Simulation summary

compound	symmetry	system	method	remark	maximum zone-center phonon frequency (no LO-TO splitting) [cm⁻¹]	expt.
KO	P63/mmc	-	PBEsol	without LO-TO splitting	808	KO (Cmce): highest zone-centre phonon = 762 cm⁻¹ (powder, Raman)
Y6AlN7	I4/mmm	-	PET-OMat-S (machine-learned potential)	without LO-TO splitting	786	-
MgHfZn	P4/nmm, No. 129	-	PBEsol	without LO-TO splitting	258	-
ErV2	P6/mmm, No. 191	-	PBEsol	without LO-TO splitting	198	-
Sr2PbO4 (strontium orthoplumbate)	I4/mmm, No. 139	-	PBEsol	without LO-TO splitting	632	-
C23H11F5O2S2	P-1	-	PET-OMat-S+D3(BJ) (machine-learned potential)	doubtful: the cell isn't fully relaxed; without LO-TO splitting	3197	-
Sc2Ga3	Immm, No. 71	-	PET-MAD-S 1.6 (machine-learned potential)	without LO-TO splitting	247	-
CoCuAl3	I4mm, No. 107	-	PET-OMat-S (machine-learned potential)	doubtful: it relaxed to a cell whose proportions differ from the given one's by over 8%; without LO-TO splitting	402	-
GaGe	F-43m	-	r2SCAN	without LO-TO splitting	198	-
Pb3MgSe4	R-3m, No. 166	-	PET-OMAD-S (machine-learned potential)	without LO-TO splitting	227	-
CaRuCuSi2	I-4m2, No. 119	-	PBEsol	without LO-TO splitting	394	-
Ni2Pd4Au3In3	P3m1	-	PET-OMat-S (machine-learned potential)	without LO-TO splitting	191	-
Zn4BiSe2Cl	I4/mmm, No. 139	-	MACE-MPA-0 (machine-learned potential)	without LO-TO splitting	170	-
C8H8N2O2	C2/c, No. 15	at 4.5 GPa	r2SCAN+D3(BJ)	without LO-TO splitting	3249	-
Na3VSSe3	R3m, No. 160	-	PBEsol	without LO-TO splitting	471	-
HfTaAg	P4/nmm	-	PET-OMAD-S (machine-learned potential)	without LO-TO splitting	164	-